Q: What does GGA-PBEsol give for Mg2Zn2S3Se in P3m1 (+1.6% biaxial strain in the (0001) plane, other dimensions held) (remark: without LO-TO splitting)?
A: The highest optical phonon frequency at Γ is 362 cm⁻¹.

Task: estimate the GGA-PBE result for 3C-SiC in F-43m.
Answer: directionally averaged hole effective mass (harmonic mean) 0.500 m_0
Experimentally, it has a hole mass of 0.45 m_e (3C).

Task: estimate the GGA-PBEsol result for AlAs (aluminum arsenide) in #225 (at the lattice parameters of AlP).
Answer: calculated energy gap 0.00 eV
Measurements on unstrained AlAs (zincblende, F-43m) find a band gap of 2.13 eV (300 K).

Task: estimate the DFT-LDA result for Ge2ZrSnO6 in #123.
Answer: density 5.761 g/cm3, mean nearest-neighbour distance 2.167 Å, lattice parameter a 5.670 Å, cell parameter along the c axis 4.045 Å and mean bond length between the Ge site and its 12 nearest neighbours 2.844 Å

Q: What does PBE+D3(BJ) give for As2Si3O9 in P63/m?
A: The calculated energy gap is 4.84 eV.

Task: estimate the r2SCAN meta-GGA result for thortveitite-type Mn2P2O7.
Answer: maximum spin magnetic moment on a single atom 4.243 μB

Task: estimate the HSE06@PBE result for a sheet of BiSbS3.
Answer: ionization potential (IP) 6.16 eV

Task: estimate the SevenNet-l3i5 (machine-learned potential) result for CsGaOSe in #25.
Answer: volume 26.1 A^3/atom

Q: What does GFN1-xTB (tight binding) give for Al4PAs2Sb in #156?
A: The volume is 22.4 A^3/atom.

Task: estimate the DFT-LDA result for Na6SiWO8 in P2 (+1% biaxial strain in the (100) plane) (remark: doubtful).
Answer: directionally averaged hole effective mass (harmonic mean) 2.789 m_0

Task: estimate the DFT-LDA result for intermetallic Ta2MnFe in #123 (remark: doubtful).
Answer: average electron speed at the Fermi level 3.285 10⁵ m/s

Q: What does MACE-MPA-0 (machine-learned potential) give for a two-dimensional (2D) nanosheet of GeSb2S4 (remark: without LO-TO splitting)?
A: The highest optical phonon frequency at Γ is 283 cm⁻¹.

Q: What does GGA-PBE give for Ti3Co3Ge2Si in #174 (under biaxial strain of +1.5% in the (10-10) plane)?
A: The volume is 13.8 A^3/atom.

Q: What does GGA-PBEsol give for ZrS2 (zirconium sulfide) in #225?
A: The average electron speed at the Fermi level is 3.524 10⁵ m/s.

Q: What does GGA-PBE give for Ti3InN4 (titanium indium nitride) in #221?
A: The bulk modulus is 237 GPa.

Task: estimate the r2SCAN meta-GGA result for CoNiSb2 (cobalt nickel antimonide) in #99.
Answer: average DOS within approximately ±0.2 eV of the Fermi level 0.792 states/eV per atom and average electron speed at the Fermi level 3.177 10⁵ m/s

Q: What does PW91 give for Zn2SnSiO6 in #146 (under biaxial strain of +2.4% in the (0001) plane)?
A: The calculated energy gap is 2.11 eV.

Task: estimate the SevenNet-0 (machine-learned potential) result for diamond-cubic Ge in Fd-3m.
Answer: volume 23.8 A^3/atom
Experiment gives it a volume of 22.63 Å³/atom (diffraction).

Q: What does GGA-PBE give for MoFe2B4 (molybdenum iron boride) in #71 (under biaxial strain of +1.5% in the (100) plane)?
A: The volume is 8.5 A^3/atom.
In experiments on unstrained MoFe2B4 (Immm), the volume is 8.47 Å³/atom (diffraction).

Q: What does GGA-PBE give for Al4C2Sn in #160?
A: The formation energy from the elements is 0.08 eV atom⁻¹.

Q: What does GGA-PBE give for a two-dimensional (2D) nanosheet of Bi2Sb4Se6Te3 (-2.4% in-plane biaxial strain)?
A: The mean nearest-neighbour distance is 2.873 Å, the thickness t measured between outermost atomic centres is 7.454 Å, the minimum first-shell coordination distance d_min of Te is 3.164 Å and the longest Te bond length in the first coordination shell is 3.230 Å.

Q: What does PBE+D3(BJ) give for Hf2SSe3 in #156 (under biaxial strain of -2% in the (0001) plane)?
A: The lattice parameter a is 3.612 Å, the cell parameter along the c axis is 12.10 Å, the density is 7.604 g/cm3, the mean nearest-neighbour distance is 2.608 Å, the minimum first-shell coordination distance d_min of S is 2.526 Å and the longest S bond length in the first coordination shell is 2.526 Å.

Task: estimate the GGA-PBEsol result for Ag3As (silver arsenide) in #25 (under biaxial strain of +2% in the (001) plane).
Answer: average DOS within approximately ±0.2 eV of the Fermi level 0.288 states/eV per atom, average electron speed at the Fermi level 7.892 10⁵ m/s, energy difference ΔE with respect to the unstrained lattice 4.576 meV/atom and average of the two in-plane principal stresses (tension taken as positive) 2.085 GPa

Q: What does AM05 give for Zn4Te2SSe in #5 (C2 ordered phase)?
A: The directionally averaged hole effective mass (harmonic mean) is 0.280 m_0 and the energy relative to the ordered Amm2 structure is -2.026 meV/atom.

Q: What does HSE06@PBE give for In4Al3GaS12 (indium aluminum gallium sulfide) in #146?
A: The calculated direct gap Eg,dir is 1.961 eV.

Q: What does PET-OMAD-S (machine-learned potential) give for In5AlN6 in R3?
A: The formation energy from the elements is -0.24 eV atom⁻¹.

Q: What does GW (G₀W₀@PBEsol) give for zinc blende BP in #216?
A: The calculated direct gap Eg,dir is 4.291 eV.
Experiment gives BP (F-43m) a smallest direct gap of 4.25 eV (film, photo- and electroreflectance).

Task: estimate the GGA-PBE result for Nb5Al2C3 (niobium aluminum carbide) in #166 (remark: doubtful: it includes the strain energy of another functional's geometry).
Answer: formation energy from the elements -0.58 eV atom⁻¹

Task: estimate the HSE06@PBE result for MoWO6 (molybdenum tungsten oxide) in #99 (under biaxial strain of +2.4% in the (110) plane) (remark: doubtful: the cells may differ in a second way, such as a distortion that only some of them made, so their differences needn't come from the stated change).
Answer: calculated direct gap Eg,dir 1.410 eV

Task: estimate the r2SCAN meta-GGA result for ZrNbCN in P4mm (-1.5% uniaxial strain along [001]).
Answer: volume 11.6 A^3/atom

Q: What does GGA-PBEsol give for Hg3SeTe2 in #119 (at the lattice parameters of Cd3SeTe2) (remark: doubtful)?
A: The elastic stiffness coefficient c44 is 19.08 GPa, the ν_VRH is 0.378, the longitudinal sound velocity vl (polycrystalline) is 2.848 km s⁻¹, the speed of sound (shear waves, polycrystal) is 1.261 km s⁻¹ and the Debye temperature from elastic constants is 133.4 K.

Task: estimate the r2SCAN meta-GGA result for intermetallic Li13Sn5 in #164 (at 6 gigapascals).
Answer: lattice parameter a 4.455 Å, cell parameter along the c axis 16.29 Å, density 4.055 g/cm3, mean nearest-neighbour distance 2.665 Å, minimum first-shell coordination distance d_min of Li 2.629 Å and longest Li bond length in the first coordination shell 3.254 Å
When Li13Sn5 (P-3m1) at ambient pressure is measured, the density is 3.46 g/cm³. When Li13Sn5 (trigonal, P-3m1) at ambient pressure is measured, a = 4.7, c = 17.12 Å.